According to DD-r2SCANH with spin-orbit coupling, GeF3 in #14 has a calculated electronic band gap of 8.29 eV.
At the a learned potential, which relaxed it where DFT didn't level, Y2RuPd in Fm-3m shows a volume after relaxation with a machine-learning potential only of 20.03 A^3/atom, a formation energy after relaxation with a machine-learned potential only of -0.645 eV per atom and a ML-predicted energy above hull at the ML-relaxed geometry of 34 meV/atom.
According to r2SCAN meta-GGA, potassium pentavanadate (K3V5O14) in #157 has a calculated Eg^dir of 2.49 eV.
According to r2SCAN meta-GGA, ZnSb2O6 in P42/mnm has a ρ_calc of 6.60 g cm⁻³ and an atomization energy per atom of 4.23 eV per atom. In experiments on it, the density is 6.75 g/cm³ (tetragonal, C4 type).
At the r2SCAN meta-GGA level, Nb4W5Sn in #166 (non-spin-polarized) shows a ρ_calc of 13.66 g cm⁻³, an atomization energy per atom of 6.88 eV per atom and a density of states at the Fermi level of 0.59 per eV per atom.
At the r2SCAN+rVV10 level, BaSeS in #9 shows a volume per atom of 31.1 A^3/atom.
At the r2SCAN meta-GGA level, Mg3B10 in #12 shows a volume per atom of 9.6 A^3/atom.
At the r2SCAN meta-GGA level, RbCdAs3O6 in P3 shows a total magnetic moment per atom of 0.00 μB per atom.
At the r2SCAN+rVV10 level, K2PdS2 in #71 shows a lowest zone-center optical phonon frequency of 94 cm⁻¹ and a highest Γ-point phonon frequency including LO–TO splitting of 344 cm⁻¹.
According to r2SCAN meta-GGA, Zn2P2Se6 in C2/m has a largest principal effective mass of holes of 3.31 mₑ, a splitting between the top two valence bands at the VBM of 0.64 eV, a minimum CB to CB+1 separation ΔE_min around the CBM of 0.34 eV, a minimum splitting between the top two valence bands near the VBM of 0.36 eV and a r²SCAN mean in-plane hole mass of 0.44 mₑ.
At the r2SCAN+rVV10 level, potassium molybdate (K2MoO4) in #12 shows a total magnetic moment per atom of 0.00 μB per atom.
According to G₀W₀@r2SCAN, rhombohedral CsGeCl3 in R3m has a minimum direct G0W0 band gap (r2SCAN starting point) of 3.37 eV and a difference between the direct and fundamental band gaps (G0W0 from r2SCAN) of 0.00 eV.
According to r2SCAN+rVV10, Rb2Hg3Sn2F12 in #148 has a total magnetic moment per atom of 0.00 μB per atom.
According to r2SCAN+rVV10, averaged at 300 K, ZnSiSb2 in I-42d has a direction-averaged hole mass of 0.27 mₑ.
At the r2SCAN meta-GGA level, dilead molybdate (Pb2MoO5) in #9 shows a volume per atom of 15.2 A^3/atom. As measured, Pb2MoO5 (C2/m) has a volume of 17.19 Å³/atom (293 K, diffraction).
According to HSE06 with spin-orbit coupling, PbTeI6 in #146 has a HSE06 single-axis weight of the spin polarisation at the bottom of the conduction band of 73 %, a HSE06 spin splitting at the conduction band minimum of 34 meV, a HSE06 band gap including spin-orbit coupling of 1.65 eV, a valence-band-edge spin splitting calculated with HSE06 of 119 meV, a HSE06 conduction-band-edge Rashba constant of 0.18 eV Å and an overall weight of one spin axis in the CB-edge spin texture with the HSE06 hybrid functional of 40 %.
At the r2SCAN meta-GGA level, BaPdGa3 in #63 shows a volume per atom of 21.7 A^3/atom.
At the r2SCAN meta-GGA level, rubidium hydride (RbH) in #194 shows a static k value of 5.3.
According to HSE06 hybrid DFT, Tl3OBr in #194 has a calculated Eg^dir of 1.84 eV and a calculated energy gap including spin-orbit interaction of 1.64 eV.
According to r2SCAN meta-GGA, Li2MgZn in #225 has a ρ_calc of 2.58 g cm⁻³, an energy relative to the most stable decomposition products of 48 meV/atom, an atomization energy per atom of 1.67 eV per atom and a density of states at the Fermi level of 0.33 per eV per atom.
At the r2SCAN meta-GGA level, Sr2ZnO3 in Cmc21 shows a ρ_calc of 4.67 g cm⁻³ and an atomization energy per atom of 4.70 eV per atom.
At the r2SCAN meta-GGA level, Sc2Cr3Si4 in #62 (non-spin-polarized) shows a ΔHf of -0.49 eV per atom.
At the HSE06+D3 level, Sb2S2BrCl in #31 shows a calculated electronic band gap of 2.29 eV.
At the r2SCAN meta-GGA level, IrPt3B2 in #6 shows a volume per atom of 12.8 A^3/atom.
According to r2SCAN meta-GGA, YAlSi in #187 has a volume per atom of 20.1 A^3/atom. Experimentally, YAlSi (Cmcm) has a volume of 19.57 Å³/atom (diffraction).
At the r2SCAN, from the optical spectrum level, C14 YMg2 in P63/mmc shows a free-carrier plasma frequency ωp of 3.25 eV.
At the r2SCAN meta-GGA level, RbTlBi2S4 in #10 shows a r2SCAN electronic dielectric constant of 9.34.
At the Boltzmann equation in r2SCAN level, NaLaZr2O6 in #26 (temperature: 300) shows an average lattice thermal conductivity at 300 K (r2SCAN) of 3.08 W/mK, a minimum over directions of the lattice thermal conductivity κl at 300 K from r2SCAN Boltzmann transport of 2.55 W/mK, a max/min LTC anisotropy at 300 K (DFT-r2SCAN + BTE) of 1.32, a ⟨Γ/ω⟩ (phonon BTE, r2SCAN, 300 K) of 3.7 % and a wave-like tunneling fraction of the lattice thermal conductivity at 300 K from the Boltzmann transport equation with r2SCAN of 20 %.
According to HSE06 hybrid DFT, W3Se4S2 in #187 has a calculated electronic band gap of 1.19 eV.
At the HSE06 hybrid DFT level, NaMoO3F in #12 shows a static k value of 11.6.
At the r2SCAN meta-GGA level, Sn2SiSe4 in Pc shows a me* of 0.93 mₑ.
At the r2SCAN+rVV10 level, Cs3TlBr4 in Pmm2 shows a ρ_calc of 5.23 g cm⁻³, an energy relative to the most stable decomposition products of 11 meV/atom and an atomization energy per atom of 3.10 eV per atom.